{"compound": "chalcopyrite AgGaS₂", "system": "(110) slab, 4.1 Å thick layer", "method": "GGA-PBE", "ionization potential [eV]": 6.29}
{"compound": "TiNiS2", "space_group": "Imm2", "method": "GGA-PBEsol", "remark": "doubtful", "density of states within about 0.2 eV of the Fermi level [states/eV per atom]": 0.331}
{"compound": "hexagonal close-packed Rh", "system": "(0001) slab, 4.3 Å thick layer", "method": "GGA-PBEsol", "work function [eV]": 5.28, "observed": "Rh (fcc, Fm-3m): work function 4.8 eV (photoelectric)"}
{"compound": "FeAl", "system": "(110)-oriented film, ca. 8 Å thick", "method": "GGA-PBE", "lattice constant a [Å]": 2.882, "lattice constant b [Å]": 4.076, "mean distance to the nearest neighbour [Å]": 2.507, "height between the outermost atoms [Å]": 6.557}
{"compound": "Hg₂ZnCdTe₄", "space_group": "I-42m", "method": "GGA-PBE", "energy of formation [eV per atom]": -0.33}
{"compound": "breithauptite (NiSb)", "space_group": "P6₃/mmc", "system": "(10-10) slab, 6.9 Å thick layer", "method": "GGA-PBE", "work function [eV]": 4.62}
{"compound": "PdAu₂Cu₃Sn₆", "space_group": "R3", "method": "r²SCAN", "density [g/cm³]": 9.542, "mean distance to the nearest neighbour [Å]": 2.638, "lattice constant a [Å]": 7.284, "lattice constant c [Å]": 15.94, "mean distance from Au to its 8 nearest neighbours [Å]": 2.787, "mean distance from Pd to its 8 nearest neighbours [Å]": 2.728}
{"compound": "wurtzite MgO", "space_group": "P63mc", "method": "LDA", "remark": "doubtful: it includes the strain energy of another functional's geometry", "energy of formation [eV per atom]": -2.98, "observed": "MgO (NaCl type, Fm-3m): formation enthalpy -601.7 kJ/mol (298 K)"}
{"compound": "SnGe₂Si₃N₈", "space_group": "Pm", "system": "neutral N vacancy (V_N) (site 8 of 8), supercell of 28 atoms", "method": "GGA-PBEsol", "calculated widest gap near the Fermi level [eV]": 0.874, "calculated gap between filled and empty levels [eV]": 0.000}
{"compound": "PdAuSn₈", "space_group": "C222", "method": "GGA-PBEsol", "lattice constant a [Å]": 6.463, "lattice constant b [Å]": 11.51, "lattice constant c [Å]": 6.499, "density [g/cm³]": 8.608, "mean distance to the nearest neighbour [Å]": 2.794, "shortest distance between two atoms [Å]": 2.782}
{"compound": "rhombohedral LaAlO₃", "method": "GGA-PBE", "lattice constant a [Å]": 5.411, "lattice constant c [Å]": 13.19, "observed": "a = 3.79 Å (pseudo-cubic perovskite, single crystal, pseudo-cubic lattice parameter)"}
{"compound": "zinc-blende GaN", "system": "substitutional S on the N site (S_N), 1 of 16 replaced", "method": "GGA-PBEsol", "remark": "doubtful", "substitution energy [eV]": 2.03}
{"compound": "AlTe", "system": "nanosheet", "method": "PBE0@PBE", "electron affinity [eV]": 2.75}
{"compound": "ordered In₀.₅Ga₀.₅P", "space_group": "P3m1", "system": "(11-20) slab, 4.0 Å thick layer", "method": "GGA-PBEsol", "electron affinity [eV]": 3.84}
{"compound": "TiW", "space_group": "P21/m", "system": "(100) surface, 10.9 Å film", "method": "LDA", "work function [eV]": 3.83}
{"compound": "InAuSb₂", "space_group": "P3m1", "system": "substitutional Ga on the Au site (Ga_Au), 1 of 9 replaced", "method": "GGA-PBEsol", "substitution energy [eV]": -0.57}
{"compound": "ordered Sn₀.₄Si₀.₁Ge₀.₅", "space_group": "Imm2", "system": "substitutional Sb on the Sn site (Sb_Sn) (site 2 of 4), x_Sb = 5%", "method": "GGA-PBE", "density of states within about 0.4 eV of the Fermi level [states/eV per atom]": 0.134}
{"compound": "quartz-type BeF₂", "space_group": "P3₁21", "system": "substitutional Ga on the Be site (Ga_Be), 1 of 9 replaced", "method": "r²SCAN", "substitution energy [eV]": 4.63}
{"compound": "ordered Ga₀.₅Al₀.₅N", "space_group": "Cm", "system": "(010) slab, 6.3 Å thick layer", "method": "revPBE+D3", "calculated smallest direct gap [eV]": 2.359}
{"compound": "orthorhombic PtSi", "space_group": "Pnma", "method": "PET-OMat-S (machine-learned potential)", "energy of formation [eV per atom]": -0.67, "observed": "formation enthalpy -120 kJ/mol (298.15 K)"}
{"compound": "Sr₂MgWO₆", "space_group": "I4/m", "system": "(100) slab, 5.6 Å thick layer", "method": "LDA", "remark": "doubtful: it includes the strain energy of another functional's geometry", "surface energy [J/m²]": 1.48}
{"compound": "ordered W₀.₆Mo₀.₄", "space_group": "C2/m", "system": "(100) slab, 6.4 Å thick layer", "method": "revPBE", "calculated band gap [eV]": 0.00}
{"compound": "PtPdSi", "space_group": "I-4m2", "system": "Ni substituting for Pd, 1 in 8", "method": "SevenNet-0 (machine-learned potential)", "substitution energy [eV]": 0.37}
{"compound": "ordered Sn₀.₁₂₅Ge₀.₆₂₅Si₀.₂₅", "space_group": "P3m1", "system": "substitutional Tl on the Sn site (Tl_Sn), 1 of 4 replaced", "method": "GGA-PBE", "lattice constant a [Å]": 4.069, "lattice constant c [Å]": 13.57, "mean distance from the doped site to its 4 nearest neighbours [Å]": 2.643, "change in volume per atom [%]": 0.000}